compound; symmetry; system; theory; result; observed
CdZnTe2; P3m1, No. 156; (0001) biaxial strain, ε = -1.6%; bond-order (force field); "energy relative to the unstrained cell 3.053 meV/atom; mean in-plane stress, positive in tension -1.097 GPa"; -
KVSn3O8; Cm, No. 8; -; PBE+U; formation energy -2.19 eV per atom; -
copper monoselenide; P4_2/mmc, No. 131; -; PBEsol; volume 20.5 Å³ per atom; CuSe (P63/mmc): volume = 19.31 Å³/atom (diffraction)
otavite (cadmium carbonate); R-3c, No. 167; -; PBEsol; "lowest optical phonon at the zone centre (negative if imaginary) 89.11 cm⁻¹; mean electronic relative permittivity 3.387; long-wavelength refractive index (mean over directions) 1.840; birefringence (extraordinary less ordinary index) -0.256"; refractive index = 1.851 (otavite, calcite type, at 589 nm, in the basal plane)